DFT results

Compound	Symmetry	System	Theory	Remark	Maximum zone-center phonon frequency (no LO-TO splitting) [cm⁻¹]	measured
Ca2ZrTiO6	P4mm	-	DFT-PBEsol	without LO-TO splitting	822	-
rhombohedral ZnCaSeTe	#160	-	vdW-DF-cx	without LO-TO splitting	237	-
tetragonal TiBaO3	#99	-	DFT-PBEsol	without LO-TO splitting	524	highest zone-centre phonon = 519 cm⁻¹ (polycrystal, Raman)
trigonal SiGe	#156	-	PET-MAD-S 1.6 (machine-learned potential)	without LO-TO splitting	485	Si0.5Ge0.5 (diamond-type random alloy, Fd-3m): highest zone-centre phonon = 490 cm⁻¹ (film, 300 K, Raman scattering)
tetragonal barium zirconium ruthenium oxide (Ba3ZrRu2O9)	#123	-	MACE-MPA-0 (machine-learned potential)	without LO-TO splitting	656	-
rock-salt ZrC	Fm-3m	-	DFT-PBE	without LO-TO splitting	417	zone-centre TO phonon = 13 THz, or 434 cm⁻¹ (zone-centre optical mode, TO and LO not distinguished)
hexagonal B2NP	#187	-	vdW-DF	without LO-TO splitting	1306	-
MgCdHf2O6	Pmn21	-	PET-OMAD-S (machine-learned potential)	without LO-TO splitting	756	-
L12 Ag3Mg	#221	under biaxial strain of +0.5% in the (001) plane	optB88-vdW	without LO-TO splitting	216	-
cubic Rb4SeS4	#215	-	MACE-MPA-0 (machine-learned potential)	without LO-TO splitting	299	-
tetragonal Hg2SSe	#115	-	Stillinger-Weber (force field)	without LO-TO splitting	338	-
AlOCl	Pmmn	-1% uniaxial strain along [100]	MACE-MPA-0+D3(BJ) (machine-learned potential)	without LO-TO splitting	771	-